Calculated properties

- W4Ta2C5N (#8): rev-vdW-DF2 formation enthalpy -0.35 eV per atom
- (1 1 0)-oriented FeNi surface (#123), d_slab = 3.4 Å: EAM (force field) surface formation energy 1.70 J/m^2
- BaSnO3 (Imma): SevenNet-l3i5 (machine-learned potential) cell volume per atom 14.7 Å^3/atom; vs measured: BaSnO3 (Pm-3m): volume = 13.87 Å³/atom (diffraction)
- (0 0 1)-oriented ordered PtGe0.5Si0.5 surface (#14), d_slab = 7.3 Å: DFT (LDA) density of states N(E) averaged over approximately EF ± 0.2 eV 0.360 states/eV per atom
- MoSSe (#8), isolated sheet, 2 ML: rev-vdW-DF2 computed electronic band gap 1.14 eV; vs measured: MoSSe (Janus 1H monolayer, P3m1): optical gap = 1.75 eV (monolayer, 77 K, photoluminescence)
- NbTa2C3 (#164): PET-OMAD-S (machine-learned potential) arithmetic mean of the Voigt and Reuss shear moduli 148.2 GPa, aggregate Young's modulus Y (VRH) 380.7 GPa, second-order elastic constant C11 484.9 GPa, second-order elastic constant C12 178.4 GPa, second-order elastic constant C13 224.5 GPa, second-order elastic constant C33 431.7 GPa
- PtCrSb2 (P-3m1), (10-10) surface, 7.1 Å film: DFT-PBEsol surface formation energy 0.86 J/m^2
- Sc4InAl2GaN8 (P2/m), Ge substituting for Al, 1 in 4: PW91 (remark: doubtful: it includes the strain energy of another functional's geometry) substitution energy E_sub 3.23 eV
- Ag2BaSe2 (#139), neutral hydrogen in an interstitial position, 25-atom supercell, referenced to the pure elements: DFT-PBE formation energy 1.40 eV
- cotunnite (PbCl2) (#62): DFT-r2SCAN a 7.659 angstrom, unit-cell parameter b 4.549 angstrom, length of lattice vector c 9.163 angstrom; vs measured: a = 7.608, b = 4.525, c = 9.03 Å (diffraction, on the paper's own axes)
- MgZnO2 (Cm), N substituting for O (site 1 of 8), 1 in 16: DFT-r2SCAN net spin magnetization integrated over the cell 1 Bohr magnetons, max. atomic spin moment ms 0.587 Bohr magnetons
- 2H-MoS2: WC computed max. energy gap near EF 0.828 eV, computed energy gap between occupied and unoccupied states 0.828 eV
- ordered Ta0.75Nb0.25S2, selenium atom occupying a sulfur lattice site (next to 1 Nb and 2 Ta) in a sheet, sublattice concentration 1/24: DFT-r2SCAN (remark: doubtful) density of states N(E) averaged over approximately EF ± 0.4 eV 0.546 states/eV per atom
- Fe2MoB4 (#71): SevenNet-l3i5 (machine-learned potential) cell volume per atom 8.3 Å^3/atom; vs measured: volume = 8.47 Å³/atom (diffraction)
- hcp Hf (P63/mmc), (0001) surface, 7.6 Å film: DFT-PBE density of states N(E) averaged over approximately EF ± 0.2 eV 1.801 states/eV per atom
- LaOBiSeS, isolated sheet: PBEsol+D3(BJ) electron affinity χ 4.44 eV
- SnPt2S6 (P-31m), sheet, 1 layer: HSE06@PBE computed electronic band gap 2.88 eV
- WSeTe (#186), isolated sheet, 4 ML: vdW-DF-cx (remark: doubtful) work function Φ 3.35 eV
- (0 0 1)-oriented rutile MgF2 surface, d_slab = 6.2 Å: DFT (LDA) electron affinity χ 2.41 eV
- TiGeSi2N4O2 (#1): DFT-PBE cell volume per atom 13.6 Å^3/atom
- Sb, (11-20)-oriented film, about 11 Å thick, with tin in place of the outermost antimony: DFT-PBEsol work function Φ 4.10 eV
- Y3Se2S (#71): DFT-PBEsol formation enthalpy -1.95 eV per atom
- Cs4Pb4Br11Cl (Pm): MS2 computed electronic band gap 3.13 eV
- MoHfN2 (#187): DFT (LDA) computed electronic band gap 0.00 eV